B2 TiOs [Pm-3m] by HSE06 -> volume 14.5 Å³ per atom [experiment: volume = 14.61 Å³/atom (diffraction)]
AuLa [Pnma, No. 62] by AM05 -> volume 26.6 Å³ per atom
inverse Heusler CoFe₂Ga by r2SCAN -> volume 11.8 Å³ per atom [experiment: CoFe2Ga (Fm-3m): volume = 11.99 Å³/atom (diffraction)]
chalcopyrite copper gallium telluride by PBEsol -> volume 26.8 Å³ per atom
Al₃Pt₂ [P-3m1, No. 164] by revPBE+D3 -> volume 15.5 Å³ per atom
rock-salt calcium selenide by r²SCANh -> volume 26.1 Å³ per atom
Ag₈S₆Si [Pna2₁, No. 33] by rVV10 (remark: it relaxed far from the starting structure) -> volume 20.5 Å³ per atom [experiment: volume = 19.59 Å³/atom (diffraction)]
CdCeCsSe₃ [Cmcm, No. 63] by PBEsol -> volume 32.2 Å³ per atom [experiment: volume = 32.91 Å³/atom (153 K, diffraction)]